{"compound": "scheelite hafnium germanate", "method": "DFT (PBE)", "shear modulus [GPa]": 89.5, "modulus of elasticity [GPa]": 235}
{"compound": "Zr₅IrC₃", "space_group": "P4/mmm, no. 123", "method": "r2SCAN meta-GGA", "net spin moment [μ_B/atom]": 0.00}
{"compound": "cesium lead chloride", "space_group": "R3̄, no. 148", "method": "r2SCAN+rVV10", "net spin moment [μ_B/atom]": 0.00}
{"compound": "Sc₃PdGa₅", "space_group": "P6̄2m, no. 189", "system": "no spin", "method": "r2SCAN meta-GGA", "calculated density [g/cm^3]": 6.27, "cohesive energy [eV atom⁻¹]": 4.17, "density of states at the Fermi level [per eV per atom]": 0.262}
{"compound": "LuHBr2", "space_group": "P63/mmc", "method": "HSE06 hybrid DFT", "theoretical minimum direct energy gap [eV]": 4.71}
{"compound": "Cs4Cu4S5", "space_group": "Cmmm", "method": "r2SCAN meta-GGA", "net spin moment [μ_B/atom]": 0.00}
{"compound": "NaNbB₃H", "space_group": "Cmcm, no. 63", "method": "r2SCAN meta-GGA", "E_form [eV atom⁻¹]": -0.47}
{"compound": "Fe₂Mo₃N₆", "space_group": "P6₃22, no. 182", "method": "r2SCAN meta-GGA", "average volume per atom [Å³ per atom]": 10.2}
{"compound": "RbAlS₂", "space_group": "I4̄2d, no. 122", "method": "r2SCAN+rVV10", "E_form [eV atom⁻¹]": -1.47}
{"compound": "Ca₆Ni₈Zn₁₅", "space_group": "Fm3̄m, no. 225", "method": "r2SCAN meta-GGA", "largest atom-resolved magnetic moment [μ_B]": 0.08, "saturation magnetic polarisation Js [T]": 0.03, "absolute value of the spin polarization at EF [%]": 5, "E(lowest non-FM order) − E(FM) [meV per magnetic atom]": 9}
{"compound": "PtAu₈In", "space_group": "Cmmm, no. 65", "method": "r2SCAN meta-GGA", "incompressibility [GPa]": 156}
{"compound": "KBaNb2Se6", "space_group": "Cm", "method": "DFT-LDA", "calculated density [g/cm^3]": 5.63, "density of states at the Fermi level [per eV per atom]": 0.12}
{"compound": "LiBiPoI₂", "space_group": "P6₃mc, no. 186", "method": "optB86b-vdW", "net spin moment [μ_B/atom]": 0.00}
{"compound": "Sr₂Lu₆O₁₁", "space_group": "C2/m, no. 12", "method": "r2SCAN meta-GGA", "calculated density [g/cm^3]": 8.79, "ΔE vs. competing phases [meV per atom]": 36, "cohesive energy [eV atom⁻¹]": 6.86}
{"compound": "antifluorite potassium telluride", "method": "a fit to the RPA's screening (on r2SCAN's bands)", "screening parameter μ [Å⁻¹]": 1.04}
{"compound": "copper(II) sulfate", "space_group": "P2₁/m, no. 11", "method": "r2SCAN meta-GGA", "reduction limit V_red (vs. Li) [V]": 3.50, "first-step Li uptake capacity [mAh/g]": 336}
{"compound": "Rb₃LaI₃Br₃", "space_group": "C2/c, no. 15", "method": "r2SCAN+rVV10", "average volume per atom [Å³ per atom]": 42.0}
{"compound": "LaBS₃", "space_group": "Pna2₁, no. 33", "method": "HSE06 hybrid DFT", "theoretical minimum direct energy gap [eV]": 3.49, "experiment": "band gap 3.18 eV"}
{"compound": "FeAg7O2", "space_group": "R-3m", "method": "r2SCAN meta-GGA", "theoretical energy gap [eV]": 0.00}
{"compound": "NaLi₂Si", "space_group": "P6₃/mmc, no. 194", "method": "r2SCAN meta-GGA", "net spin moment [μ_B/atom]": 0.00}
{"compound": "NiAlCrO₄", "space_group": "P2/c, no. 13", "method": "r2SCAN+U", "net spin moment [μ_B/atom]": 0.00}
{"compound": "HfZr₂Si₆", "space_group": "Cmcm, no. 63", "method": "r2SCAN meta-GGA", "net spin moment [μ_B/atom]": 0.00}
{"compound": "TiTa₂V₃", "space_group": "R3̄m, no. 166", "method": "DFT (PBE)", "net spin moment [μ_B/atom]": 0.00}
{"compound": "KBa2Ta3O10", "space_group": "Amm2", "method": "r2SCAN+rVV10", "incompressibility [GPa]": 97}
{"compound": "K2WTcO6", "space_group": "P4/mmm", "method": "r2SCAN meta-GGA", "E_form [eV atom⁻¹]": -2.16}
{"compound": "gamma-manganese dioxide", "space_group": "C2/m, no. 12", "system": "double counting: following, kelvin: 600", "method": "PBEsol+DMFT at 600 K, paramagnetic", "paramagnetic DMFT band gap [eV]": 1.7, "largest dynamically screened local magnetic moment along a single axis in the paramagnetic phase (DMFT) [μ_B]": 2.9, "largest single-axis instantaneous local moment from dynamical mean-field theory [μ_B]": 3.13, "experiment": "MnO2 (β, P42/mnm): band gap 0.26 eV"}
{"compound": "Li₂CrO₃", "space_group": "C2/m, no. 12", "method": "r2SCAN meta-GGA", "average volume per atom [Å³ per atom]": 8.3}
{"compound": "aluminum niobate", "space_group": "Pnnm, no. 58", "method": "r2SCAN+rVV10", "calculated density [g/cm^3]": 4.52, "cohesive energy [eV atom⁻¹]": 6.74}
{"compound": "CaNbF7", "space_group": "Imma", "method": "HSE06 hybrid DFT", "theoretical minimum direct energy gap [eV]": 6.10, "calculated density [g/cm^3]": 2.19, "ΔE vs. competing phases [meV per atom]": 32}
{"compound": "BaB₃O₅Cl", "space_group": "P4̄2₁m, no. 113", "method": "r2SCAN meta-GGA", "average volume per atom [Å³ per atom]": 13.9}
{"compound": "K2O2", "space_group": "Cmce", "method": "r2SCAN meta-GGA", "net spin moment [μ_B/atom]": 0.00}
{"compound": "TmMn₆Al₆", "space_group": "Imm2, no. 44", "method": "r2SCAN meta-GGA", "remark": "4f levels left out", "theoretical energy gap [eV]": 0.00}